First-principles data

| compound | symmetry | case | experiment | functional | remark | result |
|---|---|---|---|---|---|---|
| TaNbRu6 | P4/mmm | - | - | DFT (r2SCAN) | - | phonon-limited in-plane resistivity ρab at 300 K 13.80 μΩ·cm; c-axis resistivity due to electron-phonon scattering at 300 K 14.02 μΩ·cm; λe-ph 0.777; electron MFP at 300 K 4.816 nm |
| CdBeSeTe | Pmm2 | +1% uniaxial strain parallel to [001] | - | DFT (r2SCAN) | - | unit-cell parameter a 4.040 Å; unit cell dimension b 4.125 Å; cell parameter along the c axis 6.126 Å; ρ_calc 5.334 g cm⁻³; mean nearest-neighbor separation 2.449 Å; distance from tellurium to the closest atom in its first coordination shell 2.468 Å |
| CuPd₇ | Fm3̄m | - | - | DFT (PBEsol) | - | softest optical mode frequency at q = 0 (negative if unstable) 98.35 cm^-1; λe-ph 0.282; electron MFP at 300 K 8.635 nm |
| Sc3InS | Pm-3m | - | - | PET-MAD-S 1.6 (machine-learned potential) | without LO-TO splitting | ω_max(Γ) 496 cm^-1 |
| Sr2SiF8 | C2/m | +3% uniaxial strain along [001], other dimensions held | - | r2SCAN+D4 | - | E_strain 5.363 meV atom⁻¹; uniaxial stress σ (positive in tension) 3.901 GPa |
| ordered Mg₀.₅Hg₀.₅Se | P4̄m2 | (001) biaxial strain, ε = +2.4% | - | hybrid DFT (HSE06) | - | softest optical mode frequency at q = 0 (negative if unstable) 46.64 cm^-1 |
| InVO4 | Cmcm | - | - | r2SCAN+D3(BJ)-ATM | - | mean clamped-ion dielectric constant 3.876; orientationally averaged refractive index in the long-wavelength limit 1.969 |
| SnCdTe₂ | R3̄m | - | - | mBEEF | - | density of states within about 0.2 eV of the Fermi energy 0.238 states/eV per atom; Fermi-surface average of vF 5.686 10⁵ m/s |
| Al₃Ni₂Ru | P4/mmm | - | - | DFT (r2SCAN) | - | density of states within about 0.2 eV of the Fermi energy 0.333 states/eV per atom; free-carrier plasma energy averaged over all directions 5.279 eV; bare in-plane plasma frequency ωp,ab 5.900 eV; unscreened plasma frequency along c 3.737 eV; ρ0λ averaged over transport directions 11.71 10⁻¹⁶ Ω m²; in-plane ρ0 × λ (⊥ c) 9.171 10⁻¹⁶ Ω m² |
| ordered K₀.₅Na₂.₅H₂F | Cmmm | - | - | AM05 | doubtful: it includes the strain energy of another functional's geometry | formation energy -1.0 eV atom⁻¹ |
| Ti₂S | P6₃/mmc | - | - | hybrid DFT (HSE06) | - | softest optical mode frequency at q = 0 (negative if unstable) 125.5 cm^-1 |
| SrKCO₃F | P6̄m2 | - | volume 16.07 Å³/atom (293 K, diffraction) | DFT (r2SCAN) | - | V/N 16 Å^3/atom |